When BaPdLiGa (R3m) is calculated with LDA, the volume is 23 Å³/atom. When LuRu2GaC (Cmcm) is calculated with PET-OMat-S (machine-learned potential), the volume is 15 Å³/atom. When Hg4SSeTe2 (C2) is calculated with r2SCAN, the volume is 32 Å³/atom. We ran PET-MAD-S 1.6 (machine-learned potential) on Na2ZnBr4 (Cmmm) and found that its volume is 28 Å³/atom. In experiments on Na2ZnBr4 (Pnma), the volume is 29.81 Å³/atom (diffraction). We ran r2SCAN on AgSn2Se3 (Immm) (-1% (001) biaxial strain) and found that its volume is 24 Å³/atom. We ran PBEsol on KBrF2 (R-3m) and found that its volume is 24 Å³/atom. We ran r2SCAN on Pd7Ni2Sn2Sb (P-3m1) and found that its volume is 15 Å³/atom. When β-TaNO (pressure: 5 GPa) is calculated with HSE06, the volume is 10 Å³/atom. In the lab, TaNO (P21/c) at ambient pressure shows a volume of 10.76 Å³/atom (diffraction).